DFT results

SevenNet-l3i5 (machine-learned potential) predicts that a neutral O vacancy in LiNbO2 (P63/mmc) (32-atom cell, from the pure elements) has a formation enthalpy of 5.42 eV. DFT (LDA) gives the (10-10) surface of wurtzite ZnO (P6₃mc, No. 186) (11.2 Å thick) a conduction band minimum below the vacuum level of 5.04 eV. Experiment gives it an electron affinity of 4.6 eV ((10-10) face). DFT (PBEsol) gives a Bi atom occupying a Ti lattice site in rutile TiO₂ (P4₂/mnm, No. 136) (1 of 8 replaced) a unit-cell edge length a of 4.663 Å, a c lattice constant of 3.019 Å, a doped-site bond distance d_avg, averaged over the 6 nearest neighbours of 2.179 Å and a relative change in volume per atom of 5.685 %. rev-vdW-DF2 predicts that a two-dimensional crystal of orthorhombic MnOF (Pnma, No. 62) (2 ML) has a mean nearest-neighbour distance of 1.899 Å, a thickness between the outermost atoms of 10.03 Å and a mean layer spacing of 5.745 Å. DFT (r2SCAN) gives a neutral W monovacancy in orthorhombic W₂Ta (Fmmm, No. 69) (biaxially strained by -1.2% in the (001) plane ({110} in cubic notation), cell of 36 atoms) an electronic density of states near the Fermi level (within about 0.4 eV) of 0.560 states/eV per atom. PET-OMat-S (machine-learned potential) gives the (100) surface of tetragonal Ga₂BaLi₂ (I4/mmm, No. 139) (7.4 Å thick) an E_surf of 0.53 J/m². DFT (r2SCAN) gives a B atom occupying a C lattice site in cubic Ti₂C (12.5% B substitution) an electronic density of states near the Fermi level (within about 0.4 eV) of 0.531 states/eV per atom. DFT (PBEsol) predicts that a Bi atom occupying a Ca lattice site in rock salt CaSe (Fm-3m, No. 225) (1 of 16 replaced) (remark: doubtful) has a substitution energy E_sub of 4.88 eV. r²SCAN0 predicts that a two-dimensional crystal of orthorhombic MoWO₆ (Pmn2₁, No. 31) (2 ML) has an IP of 10.56 eV. RPBE gives the (11-20) surface of rhombohedral SnMgAs₂ (R3m, No. 160) (8.7 Å thick) an E_surf of 0.41 J/m². DFT (LDA) gives the (010) surface of monoclinic GeSi₂N₄ (P2₁/m, No. 11) (6.0 Å thick) a computed band gap of 1.48 eV. EAM (force field) predicts that the (11-20) surface of rhombohedral Al₆Ni (R-3m, No. 166) (5.6 Å thick) has an E_surf of 1.16 J/m². DFT (PBEsol) predicts that δ-Al₃Pd₂ (P-3m1, No. 164) has an electronic density of states near the Fermi level (within about 0.4 eV) of 0.242 states/eV per atom. DFT (PBEsol) gives Sc2YInAl2N6 (P1) a computed max. energy gap near E_F of 2.357 eV and a computed E_LUMO − E_HOMO of 2.357 eV. DFT (PBEsol) predicts that the (0001) surface of rhombohedral Sc₂O₃ (R-3c, No. 167) (9.4 Å thick) has a mean nearest-neighbour distance of 2.017 Å, a film thickness (nucleus to nucleus) of 7.020 Å and a shortest interatomic distance of 1.940 Å. rev-vdW-DF2 gives the (110) surface of tetragonal ScCuSe₂ (I-42d, No. 122) (6.0 Å thick) a conduction band minimum below the vacuum level of 4.32 eV.